DFT results

Calculations on Ca3CdS4 (Pm-3m, cubic) with GW (G0W0 from r2SCAN) yield a calculated bandgap of 1.58 eV. Calculations on Co3AlO6 (R3, rhombohedral) with HSE06 hybrid DFT yield a calculated bandgap of 3.84 eV. Calculations on InGaS3 (Cc, monoclinic) with HSE06 hybrid DFT yield a calculated bandgap of 3.08 eV. In the lab, InGaS3 (P61) shows a band gap of 2.73 eV (imaging spectroscopic ellipsometry). With HSE06 hybrid DFT, we obtain for BiCd2InO6 (R3) a calculated bandgap of 1.62 eV.